DFT results

Task: estimate the PET-MAD-S 1.6 (machine-learned potential) result for orthorhombic Mg₃STe₂ [Imm2, orthorhombic].
Answer: average volume per atom 30 Å^3/atom

Q: What does SCAN+rVV10 give for tetragonal Ca₂GeTe₂F₂ [P-4m2, tetragonal]?
A: The average volume per atom is 23 Å^3/atom.

Q: What does PBEsol give for orthorhombic Li₂GeSSe₂ [Imm2, orthorhombic]?
A: The average volume per atom is 22 Å^3/atom.

Q: What does HSE06 give for YHfPtPd [F-43m]?
A: The average volume per atom is 20 Å^3/atom.

Task: estimate the r2SCAN result for ZrGa [P4/mmm].
Answer: average volume per atom 19 Å^3/atom
Experiment gives ZrGa (I41/amd) a volume of 19.20 Å³/atom (diffraction).

Q: What does LDA give for monoclinic AlBN₂ [Cm, monoclinic]?
A: The average volume per atom is 8 Å^3/atom.

Q: What does LDA give for NaAsF6 [R-3]?
A: The average volume per atom is 12 Å^3/atom.

Task: estimate the r2SCAN result for triclinic Bi₂In₂S₅O [P1, triclinic].
Answer: average volume per atom 23 Å^3/atom

Task: estimate the CHGNet 0.3.0 (machine-learned potential) result for WPt5 [P-62m] (at 6 GPa).
Answer: average volume per atom 15 Å^3/atom

Task: estimate the r2SCAN result for CaGe [Cmcm] (-3% biaxial strain in the (001) plane).
Answer: average volume per atom 24 Å^3/atom

Task: estimate the PET-OMat-S+D3(BJ) (machine-learned potential) result for monoclinic ordered Sb₂Te₀.₇₅S₂.₂₅ [Pm, monoclinic].
Answer: average volume per atom 26 Å^3/atom

Q: What does PET-MAD-S 1.6+D3(BJ) (machine-learned potential) give for HgZnSSe [P3m1] (+2% biaxial strain in the (0001) plane)?
A: The average volume per atom is 24 Å^3/atom.

Task: estimate the PBEsol result for rhombohedral NaBiTe₂ [R-3m, rhombohedral] (remark: doubtful: it relaxed to a cell whose proportions differ from the given one's by over 8%).
Answer: average volume per atom 32 Å^3/atom

Task: estimate the PBEsol result for trigonal Be₃Zn₅S₈ [P3m1, trigonal].
Answer: average volume per atom 17 Å^3/atom

Task: estimate the PBEsol result for CaLaAg2 [Fm-3m].
Answer: average volume per atom 25 Å^3/atom

Task: estimate the r2SCAN result for monoclinic In₂AlP₂As [Cm, monoclinic].
Answer: average volume per atom 25 Å^3/atom